Calculated properties

Within r²SCAN, OsSr2O6 (P-3) is found to have a lattice constant a of 5.491 Å and a lattice constant c of 4.382 Å. Within GGA-PBEsol, Se substituting for S (next to 2 As) in As2S5 (Fdd2) (1 in 30) is found to have a lattice constant a of 10.55 Å, a lattice constant b of 22.52 Å, a lattice constant c of 6.458 Å, a mean distance from the doped site to its 2 nearest neighbours of 2.406 Å and a change in volume per atom of 0.716 %. Within r²SCAN, O substituting for N (site 3 of 8) in Hf3Zr4TaN8 (P3m1) (4.17% O) is found to have a lattice constant a of 3.133 Å, a lattice constant c of 21.94 Å, a mean distance from the doped site to its 6 nearest neighbours of 2.300 Å and a change in volume per atom of 0.044 %. Within r²SCAN, Ni substituting for Pd (5-fold site) in MgPd4Sn2 (R-3m) (1 in 16) is found to have a lattice constant a of 4.449 Å, a lattice constant c of 21.83 Å, a mean distance from the doped site to its 5 nearest neighbours of 2.615 Å and a change in volume per atom of -0.822 %. A substitutional S impurity at the O site (site 2 of 2) in RuCaBa2O6 (I4/m) (1/18 substitution) was studied in GGA-PBEsol (remark: not the ground state; doubtful), where its lattice constant a equals 5.946 Å, its lattice constant c equals 8.345 Å, its mean distance from the doped site to its nearest neighbour equals 2.288 Å and its change in volume per atom equals 3.868 %. Within r²SCAN, Ca substituting for Mg in MgZn2Te3 (P21) (1 in 4) is found to have a lattice constant a of 6.316 Å, a lattice constant b of 6.280 Å, a lattice constant c of 9.898 Å, a mean distance from the doped site to its 4 nearest neighbours of 2.977 Å and a change in volume per atom of 2.514 %. Within GGA-PBEsol, Mn2TmGe2 (I4/mmm) is found to have a lattice constant a of 3.881 Å, a lattice constant c of 10.69 Å, a density of 8.750 g/cm³, a mean distance to the nearest neighbour of 2.518 Å and a shortest distance between two atoms of 2.391 Å. Experiment gives it a = 3.954, c = 10.823 Å (polycrystal, 300 K, powder X-ray diffraction). A substitutional Fe impurity at the Cu site in Ir4Cu3CaO12 (Im-3) (1/6 substitution) was studied in r²SCAN, where its lattice constant a equals 7.462 Å, its mean distance from the doped site to its 4 nearest neighbours equals 1.887 Å and its change in volume per atom equals 0.673 %. Bi substituting for Te (next to 3 Ir) in RhIr2Te6 (C2/m) (8.33% Bi) was studied in r²SCAN, where its lattice constant a equals 20.06 Å, its lattice constant b equals 4.043 Å, its lattice constant c equals 5.420 Å, its mean distance from the doped site to its 3 nearest neighbours equals 2.798 Å and its change in volume per atom equals 0.726 %. Al5CuNi6 (Immm) was studied in GGA-PBEsol, where its lattice constant a equals 3.994 Å, its lattice constant b equals 5.781 Å and its lattice constant c equals 12.01 Å. Within r²SCAN, a substitutional Ba impurity at the Sr site in TaSrNO2 (I4cm) (1/8 substitution) is found to have a lattice constant a of 5.606 Å, a lattice constant c of 8.495 Å, a mean distance from the doped site to its 8 nearest neighbours of 2.803 Å and a change in volume per atom of 1.339 %. Within r²SCAN, W substituting for Sc (site 2 of 2) in Sc4C2Bi (R-3m) (6.25% W) is found to have a lattice constant a of 3.375 Å, a lattice constant c of 38.75 Å, a mean distance from the doped site to its 3 nearest neighbours of 2.053 Å and a change in volume per atom of -1.992 %. Pd6FeY (P4/mmm) was studied in r²SCAN, where its lattice constant a equals 4.001 Å and its lattice constant c equals 7.897 Å. Within r²SCAN, AlNb4GeC2 (P-6m2) is found to have a lattice constant a of 3.174 Å and a lattice constant c of 13.26 Å. PdPt2Ir3 (P-1) was studied in r²SCAN, where its lattice constant a equals 2.746 Å, its lattice constant b equals 5.510 Å, its lattice constant c equals 6.128 Å, its density equals 20.28 g/cm³, its mean distance to the nearest neighbour equals 2.698 Å and its mean distance from Pd to its 12 nearest neighbours equals 2.759 Å. Within GGA-PBEsol, columbite titanium dioxide is found to have a lattice constant a of 4.538 Å, a lattice constant b of 5.495 Å and a lattice constant c of 4.879 Å. In the lab, it shows a = 4.531, b = 5.501, c = 4.906 Å (powder, on the paper's own axes). A substitutional Hf impurity at the vanadium site in Mo7V (R-3m) (1/4 substitution) was studied in r²SCAN, where its lattice constant a equals 8.887 Å, its lattice constant c equals 10.89 Å, its mean distance from the doped site to its 8 nearest neighbours equals 2.774 Å and its change in volume per atom equals 1.329 %. Within r²SCAN, HfZrNb2N4 (P-1) is found to have a lattice constant a of 3.178 Å, a lattice constant b of 5.492 Å and a lattice constant c of 5.494 Å. Within r²SCAN, a substitutional Zn impurity at the B site (site 1 of 2) in AlGaBP3 (P3m1) (1/6 substitution) is found to have a lattice constant a of 3.664 Å, a lattice constant c of 18.42 Å, a mean distance from the doped site to its 4 nearest neighbours of 2.410 Å and a change in volume per atom of 2.302 %. A substitutional Cd impurity at the Au site in InAu2Lu2 (P4/mbm) (1/12 substitution) was studied in r²SCAN, where its lattice constant a equals 7.796 Å, its lattice constant c equals 3.665 Å, its mean distance from the doped site to its 9 nearest neighbours equals 3.030 Å and its change in volume per atom equals 0.799 %. Within r²SCAN, a substitutional Mo impurity at the Fe site in Al3FeSi2 (Pbcn) (1/4 substitution) is found to have a lattice constant a of 6.139 Å, a lattice constant b of 6.144 Å, a lattice constant c of 9.435 Å, a mean distance from the doped site to its 10 nearest neighbours of 2.553 Å and a change in volume per atom of 4.281 %. double perovskite Sr2AlTaO6 (Fm-3m) was studied in HSE, where its lattice constant a equals 7.779 Å. Experiment gives it a = 7.795 Å (polycrystal). Within r²SCAN, a substitutional Ga impurity at the Zn site (12-fold site) in Zn3Zr3N (Fd-3m) (1/12 substitution) is found to have a lattice constant a of 12.09 Å, a mean distance from the doped site to its 12 nearest neighbours of 2.853 Å and a change in volume per atom of 0.201 %. Within r²SCAN, PtIr2Fe (I-4m2) is found to have a lattice constant a of 3.838 Å and a lattice constant c of 7.641 Å.